BiGeS4Sb in I-4m2 by GGA-PBEsol => formation energy per atom -0.24 eV atom⁻¹
Ag3O2Rb in P-3m1 by WC => calculated energy gap 1.29 eV
L21 MgNi2Sn by PET-OMat-S (machine-learned potential) => formation energy per atom -0.27 eV atom⁻¹
Cu, at 4 GPa by PBE+D3(BJ) => volume 11.0 A^3/atom; vs experiment: Cu (Fm-3m) at ambient pressure: volume 11.81 Å³/atom (diffraction)
ordered ZrSi0.5Ge0.5 in Pmn2_1 by GGA-PBEsol => a 3.827 angstrom, length of lattice vector b 6.988 angstrom, lattice parameter c 5.320 angstrom, ρ 6.609 g/cm^3, mean nearest-neighbor separation 2.632 angstrom
ordered Mg0.5Cd0.5Te in P-4m2, +2.4% uniaxial deformation along [001] by PBE+D2 => volume 34.1 A^3/atom
LaSb2 in Cmce, -1.2% biaxial strain in the (001) plane by GGA-PBE (remark: doubtful) => electronic density of states near the Fermi level (within about 0.4 eV) 0.352 states/eV per atom
Al5P3As2 in R3m, +2% uniaxial strain along [0001], other dimensions held by GGA-PBEsol => calculated energy gap 1.16 eV
La8Te in P-62m, [11-20]–[1-100] shear strain: +4.5% by GGA-PBE => electronic density of states near the Fermi level (within about 0.2 eV) 1.486 states/eV per atom
ordered InAs0.25P0.75 in Cm, Cm site ordering, fraction of unlike pairs = 46% by GFN1-xTB (tight binding) => E − E(Cm order, 42% unlike pairs) -1.679 meV/atom
O6SrTi2Zr in P4/mmm, at 4 GPa by MACE-MPA-0 (machine-learned potential) => volume 11.6 A^3/atom
Co2NiSi6 in I4/mmm by GGA-PBEsol => formation energy per atom -0.57 eV atom⁻¹